DFT results

DFT-HSE06 gives aluminum at the germanium position in a sheet of GeSe (12.5% Al-doped) a calculated widest gap near the Fermi level of 0.617 eV and a calculated gap between filled and empty levels of 0.000 eV.
DFT (LDA) gives antimony at the tellurium position in a sheet of Te₂W (+1% in-plane biaxial strain, 7.14% Sb doping) (remark: doubtful) a net spin moment of the cell of 0.007 μB and a largest spin moment on one atom of 0.001 μB.
MACE-MPA-0 (machine-learned potential) gives lithium at the lead position (site 1 of 2) in monoclinic Pb₄Se₅Sn (space group C2/m) (on 1 of 12 sublattice sites) a substitution energy of -0.71 eV.
DFT-r2SCAN gives indium at the cadmium position in trigonal CdTe₂Zn (space group P3m1) (25% In-doped) a lattice constant a of 4.462 Å, a lattice constant c of 7.528 Å, a mean distance from the doped site to its 4 nearest neighbours of 2.925 Å and a change in volume per atom of 1.856 %.
Experiment gives bulk SiO2 (P42/mnm) an optical gap of 8.75 eV (single crystal, 290 K, optical absorption threshold). HSE06@PBE predicts that the (110) surface of SiO2 (space group I-4) (18.8 Å film) has a calculated smallest direct gap of 5.706 eV.
DFT-PBEsol gives the (11-20) surface of YAlO3 (space group R-3c) (5.3 Å film) a mean distance to the nearest neighbour of 1.916 Å, a distance between the film's outermost nuclei of 4.459 Å and a shortest distance between two atoms of 1.811 Å.
SevenNet-0 (machine-learned potential) gives a neutral Ce vacancy in ceria (CeO2) (space group Fm-3m) (24-atom cell, Ce-rich) a defect formation energy of 16.43 eV.
As measured, NZr (Fm-3m) has a Poisson's ratio of 0.25 and a Debye temperature of 515 K (calorimetric, heat capacity). DFT-r2SCAN gives rock-salt NZr a Poisson's ratio (Hill average) of 0.251, a longitudinal speed of sound in a polycrystal of 8.096 km/s, a transverse speed of sound in a polycrystal of 4.665 km/s and an elastic Debye temperature of 672.3 K.
DFT-PBE predicts that TaNbCP (space group P-6m2) has a volume of 16.5 Å³ per atom.
DFT-PBE predicts that Sr2H3I (space group P-3m1) has a volume of 20.0 Å³ per atom.
SevenNet-0 (machine-learned potential) predicts that a (010)-oriented surface of monoclinic AlAsN₂O (space group Cc) (5.8 Å thin film) has a surface energy of 1.45 J/m².
DFT (LDA) gives monoclinic In₂N₄ScY (space group P2/m) a lattice constant a of 5.552 Å, a lattice constant b of 3.309 Å, a lattice constant c of 5.728 Å, a density of 7.047 g/cm³, a mean distance to the nearest neighbour of 2.287 Å and a β of the conventional cell of 110.1 °.
PBE+D3(BJ) predicts that monoclinic MoS₃Se₃W₂ (space group Cm) (remark: doubtful) has a mean electron mass of 0.55 electron masses.
Experimentally, CaSe (Fm-3m) has a band gap of 3.85 eV. DFT-PBEsol gives B1 CaSe a calculated widest gap near the Fermi level of 1.903 eV and a calculated gap between filled and empty levels of 1.903 eV.
PET-MAD-S 1.6 (machine-learned potential) gives chalcopyrite As₂CdSi a volume of 24.0 Å³ per atom.
DFT-PBE predicts that MgGe3O4 (space group P21/m) (remark: doubtful: it includes the strain energy of another functional's geometry) has an energy of formation of -1.40 eV per atom.